| Crystal | Space group | Method | Volume [Å³ per atom] | expt. |
|---|---|---|---|---|
| MgIn4SnSe8 | R3m | r2SCAN+rVV10 | 26.9 | - |
| KAsF6 | R-3 | DFT-r2SCAN | 13.8 | volume 14.17 Å³/atom (291 K, diffraction) |
| SnCoAc2O6 | C2/m | r2SCAN+U | 13.6 | - |
| Cd(NH3)2S | C2/c | r2SCAN+rVV10 | 10.1 | - |
| PuNp2Sr3N6 | C2/m | DFT-r2SCAN | 16.5 | - |
| Zn3NaCsO4 | Cm | DFT-r2SCAN | 14.2 | - |
| Ga3Ti4Y2C3 | C2/c | DFT-r2SCAN | 15.1 | - |
| AuMgYb | Pnma | DFT-r2SCAN | 22.7 | volume 23.21 Å³/atom (diffraction) |
| C2H2CdClN3 | C2/c | r2SCAN+rVV10 | 12.9 | volume 13.05 Å³/atom (291 K, diffraction) |
| orthorhombic FeSi2 | - | DFT-r2SCAN | 12.2 | volume 12.54 Å³/atom (diffraction) |
| InCo5Sc12 | Immm | DFT-r2SCAN | 19.5 | - |
| ordered LaCoSn0.5Si0.5 | P4mm | DFT-r2SCAN | 22.5 | - |